{"compound": "Ti2HfTa2Si5", "space_group": "No. 160", "method": "DFT (PBE)", "formation enthalpy [eV per atom]": -0.3}
{"compound": "Hg2PH", "space_group": "No. 160", "system": "on the lattice of Hg2PF", "method": "optB88-vdW", "density of states within about 0.2 eV of the Fermi energy [states/eV per atom]": 0.369, "Fermi-surface average of vF [10⁵ m/s]": 4.584}
{"compound": "simple cubic antimony", "method": "DFT (PBEsol)", "volume [Å^3/atom]": 29, "measured": "volume 31.55 Å³/atom (diffraction)"}
{"compound": "LiZr2S4", "space_group": "C2/m", "method": "DFT (PBE)", "volume [Å^3/atom]": 21}
{"compound": "Ag4Pd", "space_group": "No. 68", "method": "MACE-MPA-0 (machine-learned potential)", "remark": "without LO-TO splitting", "top zone-centre optical mode [1/cm]": 176}
{"compound": "MnFeCo2Ni4", "space_group": "No. 25", "method": "MACE-MPA-0 (machine-learned potential)", "bulk modulus B [GPa]": 182}
{"compound": "Ti2TaAl3", "space_group": "Pmmm", "system": "+1% biaxial strain in the (100) plane", "method": "DFT (PBE)", "density of states within about 0.2 eV of the Fermi energy [states/eV per atom]": 0.644, "strain energy per atom [meV atom⁻¹]": 3.063, "direction-averaged in-plane stress σip (positive for tension) [GPa]": 2.675}
{"compound": "PbAl2ZrO6", "space_group": "R32", "method": "DFT (PBE)", "volume [Å^3/atom]": 11}
{"compound": "zinc hexafluorostannate (ZnSnF6)", "space_group": "No. 6", "method": "r2SCAN+D3(BJ)-ATM", "remark": "doubtful", "orientationally averaged effective hole mass (harmonic average) [m_e]": 8.216}
{"compound": "HfSSe", "space_group": "No. 156", "system": "+3% uniaxial strain along [0001]", "method": "PBE+D3(BJ)", "strain energy per atom [meV atom⁻¹]": 2.193, "σ_uniaxial (tensile > 0) [GPa]": 1.038}
{"compound": "rock salt silver bromide", "space_group": "No. 225", "method": "DFT (LDA)", "bulk modulus B [GPa]": 64, "measured": "bulk modulus 40.6 GPa"}
{"compound": "ZrMoMnOs", "space_group": "No. 119", "method": "DFT (PBE)", "formation enthalpy [eV per atom]": -0.1}
{"compound": "Hf2RuN3", "space_group": "No. 164", "method": "DFT (PBE)", "formation enthalpy [eV per atom]": -1.0}
{"compound": "copper silver selenide (AgCuSe)", "space_group": "No. 63", "system": "at 10 GPa", "method": "DFT (PBEsol)", "volume [Å^3/atom]": 15, "measured": "AgCuSe (Pmmn) at ambient pressure: volume 17.57 Å³/atom (diffraction)"}
{"compound": "ScTlSe2", "space_group": "No. 166", "method": "RPBE", "remark": "without LO-TO splitting", "top zone-centre optical mode [1/cm]": 243}
{"compound": "zinc blende cadmium sulfide", "method": "RPBE", "me* [m_e]": 0.14, "measured": "CdS (phase not stated): electron mass 0.21 m_e (averaged effective mass)"}
{"compound": "CuZr", "space_group": "Cmcm", "method": "DFT (PBE)", "formation enthalpy [eV per atom]": -0.1}
{"compound": "BiGaO3", "space_group": "No. 194", "system": "at 3 GPa", "method": "HSE06@PBE", "theoretical Eg^dir [eV]": 3.006}
{"compound": "RuMo2Pd", "space_group": "No. 123", "method": "DFT (PBE)", "volume [Å^3/atom]": 16}
{"compound": "SnCuO2", "space_group": "No. 6", "method": "PBE+D3(BJ)", "mean Cu-site bond distance (CN = 3) [Å]": 2.096}
{"compound": "LiVSiO4", "space_group": "Cmcm", "method": "PBE+U", "maximum site-projected spin moment [Bohr magnetons]": 1.900}
{"compound": "PdSeO3", "system": "sheet, +3% biaxial strain in its plane", "method": "DFT (LDA)", "remark": "doubtful: it includes the strain energy of another functional's geometry", "strain energy per atom [meV atom⁻¹]": 6.260}
{"compound": "B1 sodium hydride", "method": "WC", "theoretical Eg^dir [eV]": 4.555}
{"compound": "Y2Bi2NCl", "space_group": "No. 156", "method": "PBE+D3(BJ)", "formation enthalpy [eV per atom]": -0.8}
{"compound": "Rb2Sn2H5Br", "space_group": "No. 123", "system": "at 1 GPa", "method": "DFT (PBE)", "lattice parameter a [Å]": 4.522, "c [Å]": 10.43, "ρ_calc [g/cc]": 3.841, "mean nearest-neighbour (NN) spacing [Å]": 2.452, "min. Sn–1NN distance [Å]": 2.036, "maximum first-shell Sn–neighbour separation r_max [Å]": 2.263}
{"compound": "GeSi4C5", "space_group": "R3m", "system": "-1.5% biaxial strain in the (0001) plane", "method": "DFT (r2SCAN)", "theoretical Eg^dir [eV]": 3.515}
{"compound": "Pb3ZrSn2O9", "space_group": "No. 38", "method": "SevenNet-l3i5 (machine-learned potential)", "remark": "without LO-TO splitting", "top zone-centre optical mode [1/cm]": 712}
{"compound": "HfCrN2", "space_group": "P-6m2", "method": "PET-OMat-S (machine-learned potential)", "min. optical phonon freq. at Γ (imag. as negative) [1/cm]": 185.9}
{"compound": "tetragonal rutile tin dioxide", "method": "DFT (PBEsol)", "theoretical Eg^dir [eV]": 0.303, "measured": "band gap 3.5 eV (n-type electrode)"}
{"compound": "Au2MgSiS4", "space_group": "No. 121", "system": "at 4 GPa", "method": "WC", "theoretical bandgap [eV]": 0.6}
{"compound": "NbWTe4", "system": "sheet, +0.75% uniaxial strain in its plane, at right angles to a shortest lattice vector", "method": "DFT (PBEsol)", "E_vac − EF [eV]": 5.0}
{"compound": "titanium nitride (TiN)", "method": "revTPSS", "density of states within about 0.2 eV of the Fermi energy [states/eV per atom]": 0.410, "Fermi-surface average of vF [10⁵ m/s]": 7.253}